Calculated properties

1. InGaSe2 [P63mc], 2D form, 1L: PBE+D3(BJ) (remark: doubtful) E_vac − E_CBM 4.24 eV
2. ScInO3 [R-3]: MACE-MPA-0+D3(BJ) (machine-learned potential) volume per atom 12.4 A^3/atom
3. Ba2NiWO6 (barium nickel tungstate) [Fm-3m]: PBEsol+U magnetization M 0.20 μB per atom
4. M'-yttrium orthotantalate: HSE06@PBE theoretical lowest direct bandgap 6.372 eV; vs expt.: YTaO4 (C2/c): optical gap = 5.0 eV (single crystal, absorption edge from Tauc plots of polarized transmittance)
5. HfZr4Se10 [R-3m]: PBE (remark: doubtful: it includes the strain energy of another functional's geometry) ΔH_f -1.05 eV per atom
6. Na2CuTiS4 [P-6m2]: LDA mean density of states in a window of roughly ±0.4 eV centred on E_F 0.558 states/eV per atom
7. AgCu2Sn [P21/m], neutral vacancy on the Ag sublattice, supercell size: 32 atoms, reference: pure elements: LDA formation energy 0.41 eV
8. RuOCl2, Fe dopant on a Ru site in a sheet, -1% in-plane biaxial strain, 25% Fe doping: LDA+U total magnetization of the cell 3.792 μ_B, highest spin magnetic moment among all atomic sites 3.868 μ_B
9. CoPd3Ag5Sn3 [P3m1]: PBE theoretical VBM–CBM gap 0.00 eV
10. In2AlPAs2 [Cm], (010) surface, 8.2 Å film: HSE06@PBE E_vac − E_CBM 3.64 eV
11. B2 PdAl: RPBE mean density of states in a window of roughly ±0.2 eV centred on E_F 0.325 states/eV per atom, average Fermi velocity 10.39 10⁵ m/s
12. Y9Sc2InN12 [C2/m]: HSE06 theoretical largest spacing between adjacent energy levels near the Fermi level 1.467 eV, theoretical HOMO-LUMO energy gap ΔE_HL 1.467 eV